## monoclinic lithium lanthanum orthosilicate (space group Cc)
DFT (r2SCAN) results
theoretical density: 4.54 g/cm^3
formation energy with respect to competing phases: -1 meV per atom
cohesive energy: 6.31 eV atom⁻¹

## orthorhombic gold oxychloride (space group Pmmn)
optB86b-vdW results
volume: 19.5 Å³/atom
measured: AuOCl (R-3): volume 18.98 Å³/atom (diffraction)

## orthorhombic TeOF2 (space group Pnma)
r2SCAN+rVV10 results
net spin moment: 0.00 μB/atom

## CsYZn2Po4 (space group P-3m1)
DFT (r2SCAN) results
formation energy from the elements: -0.81 eV atom⁻¹

## tetragonal silver difluoride (space group I4/mcm)
hybrid DFT (HSE06) results
volume: 15.1 Å³/atom
measured: AgF2 (Pbca): volume 13.59 Å³/atom (diffraction)

## perovskite sodium magnesium fluoride (space group Pnma)
r2SCAN0 results
volume: 10.9 Å³/atom
measured: volume 11.21 Å³/atom (200 K, diffraction)

## NaOs2Si2 (space group I4/mmm)
r2SCAN+rVV10 results
net spin moment: 0.00 μB/atom

## orthorhombic K2PtAs2 (space group Cmcm)
DFT (PBE) results
volume: 31.3 Å³/atom

## Ho6Hf2N7 (space group Fm-3m)
DFT (r2SCAN) results
remark: 4f moments left out
net spin moment: 0.00 μB/atom

## hexagonal WRuB4 (space group P-6m2)
DFT (PBE) results
volume: 9.3 Å³/atom

## NaCuSiS3 (space group Cc)
r2SCAN+rVV10 results
volume: 19.7 Å³/atom

## rhombohedral Tb3Ni2Sb2As (space group R3m)
DFT (r2SCAN) results
remark: 4f levels left out
calculated bandgap energy: 0.00 eV

## LiZnBO3 (space group Cc)
DFT (r2SCAN) results
net spin moment: 0.00 μB/atom

## LaIr3 (space group R-3m), no spin
DFT (PBE) results
rigidity modulus: 42 GPa
Young's modulus (Y): 117 GPa

## chalcopyrite beryllium silicon nitride
DD-r2SCANH results
lowest direct band-to-band transition energy minus band gap in DD-r2SCANH: 0.00 eV

## tetragonal BaCo2Ru2B4 (space group P-4)
DFT (PBE) results
bulk modulus B: 182 GPa

## tetragonal platinum diiodide (space group I41/a)
r2SCAN+rVV10 results
theoretical density: 7.85 g/cm^3
cohesive energy: 3.16 eV atom⁻¹
measured: PtI2 (P21/c): density 7.65 g/cm³; PtI2 (phase not stated): cohesive energy 2.87 eV per atom (heats of formation)

## hexagonal BaFeBO4 (space group P63)
r2SCAN+U results
largest atom-resolved magnetic moment: 3.74 Bohr magnetons
spontaneous magnetization: 0.00 T
energetic preference for ferromagnetism over the lowest-lying alternative ordering: -13 meV per magnetic atom

## tetragonal CsV2HS2 (space group P4/mmm), transition: Néel
r2SCAN linear response, Monte Carlo results
Néel temperature from linear-response theory: 779 K

## orthorhombic beryllium tetraboride (space group Pnnm)
DFT (PBE) results
theoretical density: 2.50 g/cm^3
cohesive energy: 5.62 eV atom⁻¹
N(EF): 0.13 per eV per atom
measured: BeB4 (tetragonal): density 2.57 g/cm³ (300 K, pycnometric)

## Cu2ZnTiS4 (space group I-4)
DFT (r2SCAN) results
volume: 20.6 Å³/atom

## rhombohedral LaAcTi2O6 (space group R32)
DFT (r2SCAN) results
theoretical density: 7.32 g/cm^3
cohesive energy: 6.89 eV atom⁻¹
N(EF): 0.333 per eV per atom

## monoclinic Rh2GeS3 (space group P21)
mBJ results
calculated mBJ band gap indirectness (E_dir − Eg): 0.41 eV

## tetragonal CoMn3Te4 (space group I-42m)
r2SCAN+rVV10 results
volume: 28.0 Å³/atom